When hexagonal TaNbN₂ (space group #187) is calculated with DFT-PBEsol, the elastic constant C33 is 833.3 GPa, the elastic constant C44 is 244.8 GPa, the Poisson's ratio (Hill average) is 0.218, the longitudinal speed of sound in a polycrystal is 7.569 km/s, the transverse speed of sound in a polycrystal is 4.544 km/s and the elastic Debye temperature is 680.3 K.
We ran DFT-r2SCAN on cubic perovskite CsCdF3 (space group Pm-3m) (-1% biaxial strain in the (001) plane) and found that its mean electron mass is 0.42 m_e.
When tetragonal AgTlI₂ (space group #140) is calculated with DFT (LDA), the computed band gap is 1.36 eV.
When GaAl2N3 (space group P3m1) (-3% biaxial strain in the (0001) plane) is calculated with DFT-PBEsol, the elastic constant C33 is 486.4 GPa, the elastic constant C44 is 88.84 GPa, the energy relative to the unstrained cell is 31.44 meV/atom, the mean in-plane stress, positive in tension is -15.84 GPa, the Poisson's ratio (Hill average) is 0.294 and the longitudinal speed of sound in a polycrystal is 9.345 km/s.
We ran DFT-PBEsol on calcite (calcium carbonate) and found that its hole mass (harmonic mean over directions) is 2.461 m_e, its shear modulus (Hill average) is 32.38 GPa, its Young's modulus (Hill average) is 85.73 GPa, its elastic constant C11 is 155.7 GPa, its elastic constant C12 is 64.64 GPa and its elastic constant C13 is 59.58 GPa. In experiments on it, the shear modulus is 32 GPa (calcite), the Young's modulus is 84.3 GPa (calcite), the C11 is 149.4 GPa (calcite), the C12 is 54.2 GPa (calcite, single crystal) and the C13 is 51.1 GPa (calcite).
We ran DFT-PBEsol on scheelite-type BaWO4 (space group I41/a) and found that its elastic constant C33 is 82.92 GPa, its elastic constant C44 is 26.86 GPa, its Poisson's ratio (Hill average) is 0.323, its longitudinal speed of sound in a polycrystal is 3.865 km/s and its transverse speed of sound in a polycrystal is 1.975 km/s.
We ran revPBE+D3(BJ) on cubic NaAg₂ (space group #227) and found that its computed band gap is 0.00 eV. When it is measured, the band gap is 0 eV (a metal, no gap).
When trigonal NbW₂ (space group #164) is calculated with DFT-PBEsol, the resistivity times mean free path, ρλ (in the basal plane) is 7.795 10⁻¹⁶ Ω m² and the resistivity times mean free path, ρλ (along c) is 7.926 10⁻¹⁶ Ω m².